Calculated properties

With PET-MAD-S 1.6 (machine-learned potential), we obtain for PtNiAlAs (space group Pmn2₁, No. 31) ((001) in-plane biaxial strain of -0.75%) an atomic volume of 14.7 Å³/atom.
Calculations on Hf5Al2C3 (space group R-3m) with PET-OMAD-S (machine-learned potential) yield an atomic volume of 15.5 Å³/atom.
With DFT-PBE, we obtain for Sm₂Ru₁₅Co₂ (space group R3̄m, No. 166) an atomic volume of 15.7 Å³/atom.
Calculations on γ-Ge3N4 (space group Fd-3m) with DFT-PBEsol yield an atomic volume of 10.0 Å³/atom.
With DFT-PBEsol, we obtain for B2 TiAu (space group Pm3̄m, No. 221) an atomic volume of 16.7 Å³/atom. When TiAu (Pm-3m) is measured, the volume is 17.23 Å³/atom (diffraction).
Calculations on Fe₂CoNi (space group P4/mmm, No. 123) with DFT-PBE yield an atomic volume of 11.5 Å³/atom.
Calculations on W4S5Se3 (space group P3m1) with PBE+D3(BJ) yield an atomic volume of 18.3 Å³/atom.
With DFT (LDA), we obtain for LiCuIn₂Se₄ (space group I4̄, No. 82) an atomic volume of 24.3 Å³/atom.